Calculated properties

DFT (LDA) predicts that BaSrTi2O6 (Pmm2) has a theoretical minimum direct energy gap of 2.131 eV. Measurements on BaSrTi2O6 (alloy, Pm-3m) find a smallest direct gap of 3.96 eV (film, optical transmittance). SCAN0 predicts that Hg2Cd4S3Se3 (P3m1) (at 3 GPa) has a theoretical minimum direct energy gap of 1.830 eV. HSE06+D3 predicts that C5FeO5 (C2/c) (+2.4% biaxial strain in the (100) plane) has a theoretical minimum direct energy gap of 4.963 eV. r2SCAN+D3(BJ) gives WMo2S2Te4 (P3m1) (remark: doubtful: the gap is so narrow that the bands may be crossed or inverted) a theoretical minimum direct energy gap of 0.021 eV.